First-principles data

Experiment gives BAs (cubic (zinc blende), F-43m) a band gap of 1.82 eV (single crystal, 300 K, UV-visible absorption). With DFT-PBEsol, we obtain for wurtzite BAs in P63mc a theoretical band gap of 1.02 eV. With DFT-r2SCAN, we obtain for Pt2Si in #139 (pressurized to 6 GPa) (remark: without LO-TO splitting) a top zone-centre optical mode of 353 cm^-1. Calculations on Al2GaScN4 in #111 (ε_biax = +2.4% in the (001) plane) with PBEsol on HSE06 bands with spin–orbit coupling yield an electron mobility averaged over all directions at room temperature of 793.3 cm²/Vs, an average electron mobility μe parallel to the strain plane at room temperature of 763.6 cm²/Vs and an electron mobility perpendicular to the strained plane at room temperature of 852.6 cm²/Vs. In the lab, ZrSiO4 (I41/a) shows a highest zone-centre phonon of 887 cm⁻¹ (298 K, Raman). With DFT-PBEsol, we obtain for scheelite-type ZrSiO4 (remark: without LO-TO splitting) a top zone-centre optical mode of 875 cm^-1. Calculations on GeSiC2 in #160 (ε_biax = +0.8% in the (0001) plane) with DFT-PBEsol yield a cell volume per atom of 11.7 A^3/atom. Experiment gives Li2O (Fm-3m) a band gap of 8.0 eV. With GW (G0W0@LDA), we obtain for α-Li2O a theoretical band gap of 7.69 eV. Calculations on WTiN2 in #187 with DFT (LDA) yield a ΔEf of -1.48 eV/atom. Calculations on B1 NaBr (ε_biax = -1.5% in the (110) plane) with WC yield a me* of 0.31 mₑ.